| compound | symmetry | case | observed | functional | remark | result |
|---|---|---|---|---|---|---|
| MnAlSi | No. 129 | Ga(Al), site fraction 1/8 | - | r²SCAN | - | substitutional energy 0.35 eV |
| Rb2KInF6 | I4/m | Pb substituting for In, 1 in 4 | - | HSE06 | - | lattice constant a 6.460 Å; unit cell dimension c 9.388 Å; average distance from the impurity site to the 6 nearest atoms 2.224 Å; ΔV/V (per-atom volumes) 2.062 % |
| Ta4NbW11 | No. 115 | neutral V(W) (site 3 of 7), 32-atom supercell | - | HSE06 | - | density of electronic states g(E) within roughly 0.4 eV on either side of the Fermi level 0.473 states/eV per atom |
| HgZnSSe | P2221 | (110) surface, 16.3 Å film | - | HSE06 | - | E_surf 0.23 J/m² |
| Ag2Cu4AsPS8 | No. 6 | - | - | HSE06 | - | onset of the high-absorption region (α ≥ 10/μm) 3.223 eV; reflectivity R(λ = 589 nm) 23.41 %; optical constant n at 589 nm 2.872; optical extinction coefficient at a wavelength of 589 nm 0.085; optical constant n at 193 nm 2.251; optical extinction coefficient at a wavelength of 193 nm 1.140 |
| WHfS4 | No. 12 | - | - | r²SCAN+rVV10 | - | B_0 45 GPa |
| Sc2PtPd | Fm-3m | (110) surface, 11.5 Å film | - | MS-PBEl | doubtful: it includes the strain energy of another functional's geometry | E_surf 1.28 J/m² |
| Co2AlSiGe2 | No. 115 | - | - | r²SCAN | - | ρ 6.319 g/cm3; ⟨d_NN⟩ 2.385 Å; average distance d_avg from Si to the 4 nearest atoms 2.387 Å; average distance d_avg from Al to the 4 nearest atoms 2.387 Å |
| RuPtO4 | I41md | - | - | r²SCAN | - | lattice constant a 6.375 Å; unit cell dimension c 6.276 Å |
| InGaAl6N8 | P3m1 | - | - | OFR2 | - | calculated widest DOS gap near the Fermi level E_F 1.171 eV; calculated highest occupied to lowest unoccupied eigenvalue gap 1.171 eV |
| CaWO4 | I41/a | Sb substituting for W, 25% Sb | - | LDA | - | total spin moment m_s of the cell 1.001 Bohr magnetons; largest atomic spin magnetic moment 0.168 Bohr magnetons |
| ScNi2P2 | No. 164 | neutral V(Ni), 30-atom supercell, referenced to the pure elements | - | PET-OMat-S (machine-learned potential) | - | formation energy E_f 1.72 eV |
| KCrOsO6 | No. 149 | - | - | PBEsol | not the ground state; doubtful | lowest zone-centre optic mode frequency (negative when imaginary) 97.12 1/cm |
| germanium disulphide (GeS2) | No. 122 | - | GeS2 (phase not stated): band gap 3.4 eV | r²SCAN+D3(BJ) | - | calculated widest DOS gap near the Fermi level E_F 2.861 eV; calculated highest occupied to lowest unoccupied eigenvalue gap 2.861 eV |
| Ca2RhIr3Sn4 | No. 21 | - | - | HSE12s | - | density of electronic states g(E) within roughly 0.4 eV on either side of the Fermi level 0.395 states/eV per atom |
| InAl3P2As2 | Cm | - | - | GFN1-xTB (tight binding) | - | volume 22.6 Å³ per atom |
| RuWO5 | No. 51 | N(O) (next to 2 Ru), site fraction 1/20 | - | PBEsol+DMFT | - | maximum long-time d-shell magnetic moment in the paramagnetic phase 0.238 Bohr magnetons; largest instantaneous d-shell magnetic moment 1.508 Bohr magnetons |
| YPdZn4 | No. 216 | - | - | LDA | - | density of electronic states g(E) within roughly 0.4 eV on either side of the Fermi level 0.549 states/eV per atom |
| V4SnC2Se | No. 187 | Si(C), site fraction 1/8 | - | r²SCAN | - | density of electronic states g(E) within roughly 0.4 eV on either side of the Fermi level 0.666 states/eV per atom |
| Ta5Mo4 | I4/mmm | (100) surface, 14.5 Å film | - | HSE06 | - | work function Φ 4.00 eV |
| ZrNi2Si2 | No. 139 | Re(Ni), site fraction 1/10 | - | PBEsol | - | density of electronic states g(E) within roughly 0.4 eV on either side of the Fermi level 0.549 states/eV per atom |
| BaPdZnAl (11-20) | No. 160 | 10.9 Å thick | - | TASK | - | density of electronic states g(E) within roughly 0.2 eV on either side of the Fermi level 0.516 states/eV per atom |
| MoPt5 | No. 65 | - | - | EAM (force field) | - | B_0 246 GPa |
| caesium sodium bismuth chloride (Cs2NaBiCl6) | No. 225 | neutral V(Cs), 30-atom supercell, referenced to the pure elements | - | LDA | doubtful: it includes the strain energy of another functional's geometry | formation energy E_f 5.59 eV |
| Hf4V3Fe3W2 | No. 166 | - | - | r²SCAN | - | volume 16.0 Å³ per atom |
| CdZn4S3Se2 (100) | No. 119 | 5.9 Å thick | - | r²SCAN | - | ionization energy 5.69 eV |
| mu-Nb7Fe6 | - | - | - | N12 | - | net magnetic moment μ 0.58 μB/atom |
| kesterite-type Cu2ZnGeTe4 | - | Co(Cu) (site 2 of 2), site fraction 1/10 | - | TM | doubtful: the moment doesn't fit the electron count, so bands are partly filled on this k-mesh | total spin moment m_s of the cell 2.318 Bohr magnetons; largest atomic spin magnetic moment 1.950 Bohr magnetons |
| ZrAu4 | No. 139 | - | - | r²SCAN | doubtful: a reported test of magnetic order or of stability may not show what is said of it | volume 18.4 Å³ per atom |
| HfZrN2 (11-20) | No. 187 | 6.3 Å thick | - | r²SCAN | - | density of electronic states g(E) within roughly 0.2 eV on either side of the Fermi level 0.461 states/eV per atom |
| YbZn2As2 | No. 164 | - | a = 4.16 Å (powder, Guinier X-ray diffraction) | r²SCAN | - | lattice constant a 4.155 Å; unit cell dimension c 6.815 Å |
| Ba2LaNbO6 | No. 12 | Sn(Nb), doped with 16.7% tin | - | r²SCAN | - | calculated widest DOS gap near the Fermi level E_F 3.721 eV; calculated highest occupied to lowest unoccupied eigenvalue gap 0.000 eV |